According to GGA-PBEsol, Na2Cu2TiTe4 in No. 12 has a volume per atom of 23.8 Å^3/atom.

At the OFR2 level, Rb2BaCd2O4 in No. 12 shows a volume per atom of 20.8 Å^3/atom.

Experimentally, Ti3Ir (Pm-3n) has a band gap of 0 eV (a metal, no gap). According to HSEsol, Ti3Ir in No. 71 has a computed electronic band gap of 0.00 eV.

At the DFT-LDA level, BaPtZnGe2 in No. 119 shows an electronic density of states near the Fermi level (within about 0.2 eV) of 0.415 states/eV per atom.